Computed values

MgZnSnO4 [Imma] (+2.4% biaxial strain in the (001) plane) was studied in HSE06@PBE, where its theoretical band gap equals 2.67 eV.
Within DFT (r2SCAN), NiPtAl5 [R3m] is found to have a theoretical band gap of 0.00 eV.
Within GLLB-SC, RbAlSiO4 [P63] (+1.5% uniaxial strain along [11-20]) is found to have a theoretical band gap of 8.43 eV.
Na2TaNbO6 [R3] (+2.25% shear strain between [1-100] and [0001]) was studied in PBE0@PBE (remark: doubtful: the k-points may have missed a band edge, or a crossing of bands), where its theoretical band gap equals 7.02 eV.
Experiment gives Ba2O6TiZr (alloy, Pm-3m) a band gap of 3.3 eV (diffuse reflectance). Within B3LYP, orthorhombic Ba2O6TiZr [Amm2] is found to have a theoretical band gap of 4.58 eV.
orthorhombic Hf3O8Si [Immm] (uniaxial [010] strain of +0.8%) was studied in HSE06@PBE, where its theoretical band gap equals 4.63 eV.
Within HSE06@PBE, cubic perovskite CsF3Pb is found to have a theoretical band gap of 3.65 eV.
Al3NAs2 [I-4m2] was studied in HSE06@PBE, where its theoretical band gap equals 0.99 eV.